Calculated properties

AlSeI in Pmn21, #31 by r²SCAN+rVV10 => density 4.12 g/cm³, energy above competing phases 16 meV/atom, cohesive energy 3.52 eV/atom; vs expt.: AlSeI (monoclinic, P21/m): density = 3.3 g/cm³
KAgO in Cmc21, #36 by DFT (r2SCAN) => net magnetic moment 0.00 μB/atom
KAgPtBr6 in R3, #146 by r²SCAN+rVV10 => formation energy -0.74 eV/atom
TaRe in Pm-3m, #221 by DFT-PBE => formation energy -0.42 eV/atom
NaAlS2 in Pna21, #33 by r²SCAN+rVV10 => density 2.13 g/cm³, energy above competing phases 14 meV/atom, cohesive energy 4.16 eV/atom
La2Sb in I4/mmm by r²SCAN+rVV10 => largest atomic moment 0.20 μB, magnetisation 0.10 T, size of the spin polarisation at Fermi level 12 %, lead of parallel spins over the best other order 3 meV per magnetic atom
tetragonal Mo2B by DFT-PBE => shear modulus 147 GPa, Young's modulus 378 GPa
NaFePd2 in Fm-3m by DFT (r2SCAN) => volume 15.1 Å³/atom
chalcopyrite CuAlS2 by DFT (r2SCAN) => volume 18.3 Å³/atom; vs expt.: volume = 18.57 Å³/atom (diffraction)
LaAuO in R-3m, #166 by DFT-PBE => calculated least direct gap 1.65 eV
TiVCo2 in P3m1, #156 by DFT-PBEsol => density 7.42 g/cm³, states at Fermi level 1.21 per eV per atom
Ca2Ni3Zn14 in R-3m, #166 by DFT (r2SCAN) => formation energy -0.28 eV/atom
K2Ba4S5 in P2/m, #10 by r²SCAN+rVV10 => density 3.31 g/cm³, energy above competing phases 86 meV/atom, cohesive energy 4.42 eV/atom
CsAgPd2F6 in Pmn21, #31 by DFT (r2SCAN) => volume 15.5 Å³/atom
BaRu2Sb2 in I4/mmm, #139 by DFT-PBE => volume 24.8 Å³/atom
NeTl2Ca3O4 in P-3m1, #164 by DFT (r2SCAN) => density 5.56 g/cm³, energy above competing phases 9 meV/atom, cohesive energy 4.31 eV/atom
K4VP2I2 in P42/m, #84 by DFT (r2SCAN) (remark: the magnetic order is undecided) => largest atomic moment 1.18 μB, magnetisation 0.03 T, lead of parallel spins over the best other order 0.0 meV per magnetic atom
RbPbF3 in Pnma, #62 by DFT (r2SCAN) => density 5.96 g/cm³, energy above competing phases 9 meV/atom, cohesive energy 3.93 eV/atom
Lu2Zr2N in P-3m1, #164 by DFT (r2SCAN) => formation energy -0.74 eV/atom
CaSiF6 in Fm-3m by PBE0 => volume 15.3 Å³/atom
HoCrB4 in Cmmm, #65 by DFT-PBE (remark: 4f moments left out) => largest atomic moment 0.93 μB, magnetisation 0.00 T, size of the spin polarisation at Fermi level 0.0 %, lead of parallel spins over the best other order -44 meV per magnetic atom
CsLiH2 in P4/nmm, #129 by DFT-PBE => volume 18.9 Å³/atom
alpha-CdP2 by DFT (r2SCAN) => formation energy -0.20 eV/atom
Ba3TaVO8 in P-3, #147 by DFT (r2SCAN) => density 6.31 g/cm³, energy above competing phases 6 meV/atom, cohesive energy 6.38 eV/atom
CuAl2-type FeGe2, compare: elements by DFT-PBEsol => volume in PBEsol 13.75 Å³ per atom, formation energy in PBEsol -0.153 eV per atom, largest moment on an atom in PBEsol 1.36 μB
PtSc4Te5 in C2/m, #12 by optB86b-vdW => formation energy -1.04 eV/atom
Li3Y2Ni2Sb3 in Imm2, #44, spin-paired calculation by DFT (r2SCAN) => volume 19.5 Å³/atom
RbScHf2O6 in P3m1 by r²SCAN+rVV10 => formation energy -3.42 eV/atom
Sr2MnSiF2 in P63/mmc by DFT (r2SCAN) => largest atomic moment 3.93 μB, magnetisation 0.00 T, lead of parallel spins over the best other order -97 meV per magnetic atom
NdCuS2 in P21/c, #14 by DFT-PBE => volume 20.1 Å³/atom; vs expt.: volume = 19.83 Å³/atom (diffraction)
K2MgSiSe4 in I-42m, #121 by G0W0 with the Bethe-Salpeter equation (from r²SCAN) => calculated optical gap by G0W0 and the Bethe-Salpeter equation 4.09 eV, energy of the lowest direct exciton by G0W0 and the Bethe-Salpeter equation 4.09 eV, calculated binding energy of the exciton that the optical gap counts 0.43 eV
Pt2BeAl in P21, #4 by DFT (r2SCAN) => formation energy -0.84 eV/atom